{"formula": "orthorhombic LiTaO3", "sg": "Cmcm, #63", "xc": "MACE-MPA-0+D3(BJ) (machine-learned potential)", "E_form [eV atom⁻¹]": -2.70, "expt.": "LiTaO3 (rhombohedral, R3c): formation enthalpy -1416 kJ/mol (powder, 298 K, oxide melt solution calorimetry with thermochemical cycle)"}
{"formula": "orthorhombic CoPt2Ni2(010)", "sg": "Imm2, #44", "case": "5.4 Å film", "xc": "r²SCAN", "D(E) averaged from about 0.2 eV below to about 0.2 eV above EF [states/eV per atom]": 1.027, "spin polarization around the Fermi energy [%]": -57.36, "maximum local spin moment [Bohr magnetons]": 2.155}
{"formula": "tetragonal InAl2P3(100)", "sg": "I-4m2, #119", "case": "4.0 Å film", "xc": "optB88-vdW", "remark": "doubtful: it includes the strain energy of another functional's geometry", "surface energy [J/m²]": 0.82}
{"formula": "tetragonal In2AlAs3", "sg": "I-4m2, #119", "case": "Hg at the Al position, 1 in 5", "xc": "PBE+D3", "theoretical energy separation between the highest filled and lowest empty states [eV]": 0.000}